Compound  Space group  System  Theory  Volume [Å³ per atom]  experimental value
alpha-SnO  P4/nmm  -  r2SCAN+D3(BJ)-ATM  17.3  volume 18.13 Å³/atom (296 K, diffraction)
NiPtSi  F4̄3m  -  MACE-MPA-0 (machine-learned potential)  14.8  -
CsHgSb  P6₃/mmc  -  r2SCAN  40.8  -
NiAs-type MoN  P63/mmc  +2.25% biaxial strain in the (11-20) plane  PBEsol  10.1  unstrained MoN (P63mc): volume 10.01 Å³/atom (diffraction)
InGaAl2O6  Cm  +0.75% biaxial strain in the (010) plane  MACE-MPA-0 (machine-learned potential)  11.3  -
Zn2PCl  P3m1  +1.5% biaxial strain in the (0001) plane  PET-OMAD-S+D3(BJ) (machine-learned potential)  21.3  -
LiSbTe₂  P3̄m1  -  r2SCAN  28.7  -
Fe4PtNi5  P2/m  -1.5% biaxial strain in the (100) plane  PBEsol  11.1  -